orthorhombic PtTiSiGe in Pmc2₁, (001)-plane biaxial strain: +3% | LAK | mean atomic volume 17 Å³/atom
GeSi3C3Sn in Pmm2, -3% uniaxial strain along [100] | GFN1-xTB (tight binding) | mean atomic volume 14 Å³/atom
monoclinic Nb₃Ta₂HfC₆ in Cm, (100)-plane biaxial strain: -3% | PET-MAD-S 1.6 (machine-learned potential) | mean atomic volume 11 Å³/atom
rhombohedral InB₄Sb₅ in R3m | PBE | mean atomic volume 22 Å³/atom
trigonal Nb₃Ti₃C₄ in P3m1 | r2SCAN | mean atomic volume 13 Å³/atom
Al4O5 in Cmcm, at 2.5 GPa | PBEsol | mean atomic volume 10 Å³/atom
triclinic Si₃GeN₄SeO in P1, P1 configuration, 42% heteroatomic pairs | MACE-MPA-0 (machine-learned potential) | mean atomic volume 14 Å³/atom
monoclinic Al₂GaScN₄ in Cm | PBE | mean atomic volume 12 Å³/atom
RbGaCuAs2 in P-4m2 | PBE | mean atomic volume 28 Å³/atom
monoclinic ordered Si₀.₅Ge₂.₅N₄ in Pm | r2SCAN | mean atomic volume 12 Å³/atom
monoclinic Al₅Ir in C2/m | MACE-MPA-0 (machine-learned potential) | mean atomic volume 15 Å³/atom
tetragonal WKCsF₆ in P4/nmm | PET-MAD-S 1.6 (machine-learned potential) | mean atomic volume 18 Å³/atom
trigonal ordered In₀.₂₅Ga₀.₇₅S in P3m1 | PET-MAD-S 1.6+D3(BJ) (machine-learned potential) | mean atomic volume 22 Å³/atom
rhombohedral ZnSiO₃ in R32, (0001)-plane biaxial strain: +2% | MACE-MPA-0 (machine-learned potential) | mean atomic volume 9 Å³/atom [experimental value: unstrained ZnSiO3 (C2/c): volume = 11.05 Å³/atom (diffraction)]
tetragonal SnZnCu₂Se₄ in I4̄2m | PBE | mean atomic volume 24 Å³/atom [experimental value: volume = 22.93 Å³/atom (diffraction)]
cubic RuTe₂ in Pa3̄, (001)-plane biaxial strain: +2% | PET-OMat-S (machine-learned potential) | mean atomic volume 23 Å³/atom [experimental value: unstrained RuTe2 (Pa-3): volume = 21.75 Å³/atom (diffraction)]